formula; space group; case; theory; remark; result; measured
NaLaS2; R-3m; -; PBEsol+D3(BJ); -; volume per atom 23.5 Å³ per atom; -
Zr6CuP2; P-62m; -; GGA-PBEsol; -; volume per atom 18.3 Å³ per atom; -
Sc2SnP; R-3m; -; HISS; without LO-TO splitting; highest-frequency Γ mode without LO–TO splitting 373 cm⁻¹; -
CuZr2N; R3m; -; rSCAN; doubtful: it includes the strain energy of another functional's geometry; E_f -0.93 eV/atom; -
InB3N2As2; P3m1; -; r²SCAN; -; E_f 0.11 eV/atom; -
MgSnO3; Amm2; -; rigid-ion Morse (force field); doubtful: it relaxed to a cell whose proportions differ from the given one's by over 8%; maximum phonon frequency at Γ (simulation cell) 866.1 cm⁻¹; -
Tl2PbI2Cl2; Cm; -; HSE; -; volume per atom 42.1 Å³ per atom; -
TiTaNbRu3; P4mm; -; PBEsol+SOC; -; DOS within ~0.2 eV of EF 0.791 states/eV per atom; -
Rb2BeO2; I4/mmm; in the unit cell of K2BeO2; PBE0; -; calculated direct gap Eg,dir 5.166 eV; -
BaAuAgSn2; F222; -; HISS+SOC; -; volume per atom 26.5 Å³ per atom; -
Y3C; R-3c; -; HSE; -; DOS within ~0.2 eV of EF 1.177 states/eV per atom; -
Ta3WN4; P-6m2; -; HSE; -; θD from the mean sound velocity 591.7 K; -
KNa2CuO2; I4/mmm; -; DSH; -; calculated direct gap Eg,dir 5.915 eV; -
TlF; P4/nmm; at 2 GPa; DFT-LDA; -; volume per atom 17.9 Å³ per atom; TlF (P4/nmm) at ambient pressure: volume = 21.91 Å³/atom (diffraction)
MgAl; P4/mmm; -; GGA-PBEsol; without LO-TO splitting; highest-frequency Γ mode without LO–TO splitting 281 cm⁻¹; -
LaRu2Si2N; I4/mmm; -; HSE; -; E_f -1.06 eV/atom; -